Compound & Symmetry & System & Functional & Remark & Result & lab value \\
\hline
Cd$_{4}$Hg$_{2}$SSe$_{5}$ & P3m1 & - & PBE & - & E$_{form}$ -0.49 eV atom⁻¹ & - \\
AlNbCo$_{6}$ & P4/mmm & - & LDA & - & mass per unit volume 9.085 g/cc; average nearest-neighbour interatomic distance 2.448 Å; unit cell dimension a 3.543 Å; c 6.895 Å; average Al-site bond length (12 nearest neighbors) 2.454 Å & - \\
HfTi$_{3}$O$_{8}$ & Cmmm & (001) in-plane biaxial strain of -0.5% & PBEsol & - & calculated direct band gap 2.074 eV & - \\
TiS2 & - & sheet & HSE06 & - & CBM depth below vacuum 5.43 eV & - \\
PbSrNF & R3m & - & PBEsol & - & harmonic average of the effective mass of holes over crystal directions 1.835 m₀ & - \\
GeTe (germanium monotelluride) & - & 2D form & PBE & - & ionization potential (IP) 4.01 eV & - \\
cubic BTO & Pm-3m & (001) in-plane biaxial strain of +1.6% & GW (G0W0@PBE) & - & calculated VBM–CBM gap 2.90 eV & unstrained BaTiO3 (Pm-3m): band gap 3.41 eV (thermal gap from high-temperature equilibrium conductivity (above 600 C), conductivity minimum vs PO2) \\
BaSrZr$_{2}$Se$_{6}$ & P-6m2 & - & SCAN & doubtful: it includes the strain energy of another functional's geometry & E$_{form}$ -1.75 eV atom⁻¹ & - \\
YLuSi$_{2}$O$_{7}$ & C2/m & - & MACE-MPA-0 (machine-learned potential) & - & lowest optical phonon frequency at Γ (imaginary shown as negative) 62.35 cm^-1 & - \\
MgZnSe$_{2}$ & R3m & - & PBE0@PBE & - & calculated direct band gap 3.204 eV & - \\
NbWSe$_{4}$ & P-3m1 & - & r2SCAN+D3(BJ) & - & electronic DOS in a window of about ±0.4 eV centered on the Fermi energy 0.378 states/eV per atom & - \\
Li$_{2}$TaNbO$_{6}$ & P4/m & - & GW (G0W0@PBE) & - & calculated direct band gap 3.453 eV & - \\
CdZnTe$_{2}$ & R3m & - & revTPSS & - & harmonic average of the effective mass of holes over crystal directions 0.185 m₀ & - \\
body-centered cubic tungsten & - & - & SCAN & - & mean atomic volume 15.5 Å^3/atom & volume 15.85 Å³/atom (diffraction) \\
CdHgZn$_{2}$Se$_{4}$ & P3m1 & (11-20) in-plane biaxial strain of -1% & Stillinger-Weber (force field) & - & mean atomic volume 24.9 Å^3/atom & - \\
spinel ZnCr2S4 & Fd-3m & -1.5% uniaxial strain along [001], other dimensions held & WC & - & maximum spin magnetic moment on a single atom 3.032 Bohr magnetons & - \\
Ni$_{3}$Al$_{4}$ & C2/m & - & PBEsol & - & electronic DOS in a window of about ±0.2 eV centered on the Fermi energy 0.489 states/eV per atom & - \\
HfZr$_{3}$Se$_{8}$ & Pmm2 & - & PBE & - & mass per unit volume 6.204 g/cc; average nearest-neighbour interatomic distance 2.688 Å; unit cell dimension a 4.645 Å; lattice constant b 9.273 Å; c 6.735 Å; average Se-site bond length (2 nearest neighbors) 2.692 Å & - \\
Ag$_{3}$In$_{3}$Sn$_{2}$ & Pmm2 & - & PET-OMAD-S (machine-learned potential) & - & E$_{form}$ 0.06 eV atom⁻¹ & - \\
L10 NiFe & - & - & PBE & - & magnetic moment per atom 1.69 μB/atom & NiFe (alloy, Fm-3m): saturation moment per atom 1.64 μB (magnetic induction) \\
NaLaZr2O6 & Pmma & +2.4% biaxial strain in the (010) plane & PBE & - & mean atomic volume 14.2 Å^3/atom & - \\
Cu3Au-type TiPt$_{3}$ & - & - & optB88-vdW & doubtful & electronic DOS in a window of about ±0.2 eV centered on the Fermi energy 0.387 states/eV per atom & - \\
GaSb (gallium antimonide) & - & 2D form & PBEsol & - & work function φ 4.28 eV & - \\
AgBC & P6$_{3}$/mmc & - & PBEsol & - & unit cell dimension a 2.771 Å; c 9.032 Å; mass per unit volume 7.229 g/cc; average nearest-neighbour interatomic distance 1.989 Å & - \\
Hf$_{3}$Zr$_{2}$N$_{5}$ & R-3m & (0001) in-plane biaxial strain of -1.5% & vdW-DF-C09 & - & mean atomic volume 11.5 Å^3/atom & - \\
WMoCo6 & P-6m2 & +1% biaxial strain in the (0001) plane, other dimensions held & EAM (force field) & - & strain energy 3.120 meV per atom; direction-averaged in-plane stress σ$_{ip}$ (positive for tension) 3.998 GPa & - \\
Ag2V3S6Te & P-62m & - & vdW-DF-cx & - & calculated VBM–CBM gap 0.00 eV & - \\
LiInO$_{2}$ (lithium indium oxide) & I4$_{1}$/amd & - & PBEsol & - & lowest optical phonon frequency at Γ (imaginary shown as negative) 126.7 cm^-1; relative permittivity ε$_{r}$ (electronic contribution, averaged over directions) 4.411; n$_{∞}$ (orientational average) 2.100; birefringence Δn (n$_{e}$ − n$_{o}$) -0.011 & - \\
SnSiO4 & P21 & - & r²SCAN & - & electron band mass 0.58 m₀ & - \\
GaAlNP & P3m1 & - & LDA & doubtful & isotropic shear modulus μ (Hill approximation) 59.60 GPa; Hill Young's modulus E$_{H}$ 153.7 GPa; elastic stiffness coefficient c$_{11}$ 197.3 GPa; elastic stiffness coefficient c$_{12}$ 91.38 GPa; elastic stiffness coefficient c$_{13}$ 67.88 GPa; elastic stiffness coefficient c$_{33}$ 249.1 GPa & - \\
BaSrTi$_{2}$O$_{6}$ (BST50) & Pm & -1.5% [100] uniaxial strain & revTPSS & - & harmonic average of the effective mass of holes over crystal directions 1.232 m₀ & - \\
Ge3Si3N8 & P-6 & - & HSE06 & - & calculated VBM–CBM gap 4.86 eV & - \\